Simulation summary

Q: What does r²SCAN give for anatase titanium dioxide (remark: without LO-TO splitting)?
A: The maximum zone-center phonon frequency (no LO-TO splitting) is 631 cm-1.
Experiment gives it a highest zone-centre phonon of 639 cm⁻¹ (anatase, powder, Raman).

Task: estimate the PBEsol result for Ta<sub>2</sub>Al<sub>3</sub>Pb (Fmmm).
Answer: enthalpy of formation 0.19 eV/atom

Task: estimate the PBEsol result for LaMn<sub>2</sub>Ge<sub>2</sub>N (Cmmm) (-2% biaxial strain parallel to (001)).
Answer: unit cell dimension a 5.534 Å, lattice constant b 5.542 Å, unit-cell parameter c 5.600 Å, crystallographic density D<sub>x</sub> 7.891 g/cc, ⟨d<sub>NN</sub>⟩ 2.274 Å and shortest bond length from La to its first coordination sphere 2.800 Å

Task: estimate the r²SCAN result for SnCd4Se5 (I-4).
Answer: average volume per atom 30.5 Å^3/atom

Task: estimate the PBEsol result for Ga<sub>4</sub>As<sub>3</sub>Bi (P-43m).
Answer: lowest zone-center optical phonon frequency (negative if imaginary) 51.81 cm-1

Q: What does PBE0 give for SnSi<sub>7</sub> (I-42m) (4 GPa)?
A: The calculated min. direct gap is 1.729 eV.

Q: What does HSEsol+SOC give for SrLa2SnO6 (R3)?
A: The lowest zone-center optical phonon frequency (negative if imaginary) is 113.5 cm-1.

Task: estimate the LDA result for CdTiTeO6 (P312).
Answer: electron band mass 0.45 m_0

Q: What does HSEsol give for ZrTiLiIn (P4mm) (remark: doubtful)?
A: The mean magnitude of the group velocity on the Fermi surface is 3.061 10⁵ m/s.

Q: What does WC give for SiGe (P4<sub>3</sub>22) (under uniaxial strain of +2.4% in the [001] direction)?
A: The calculated bandgap is 0.37 eV.
Experimentally, Si0.5Ge0.5 (alloy, amorphous) has an optical gap of 1.45 eV (film, hydrogenated a-Si,Ge:H, about 50 at.% Ge, glow discharge, Tauc plot).

Q: What does PET-MAD-S 1.6 (machine-learned potential) give for LiHg<sub>2</sub>TlSe<sub>4</sub> (I-42m)?
A: The average volume per atom is 28.6 Å^3/atom.

Q: What does r²SCAN give for Hf<sub>2</sub>RhZn (P4/mmm)?
A: The unit cell dimension a is 3.298 Å, the unit-cell parameter c is 6.422 Å, the crystallographic density D<sub>x</sub> is 12.48 g/cc and the ⟨d<sub>NN</sub>⟩ is 2.823 Å.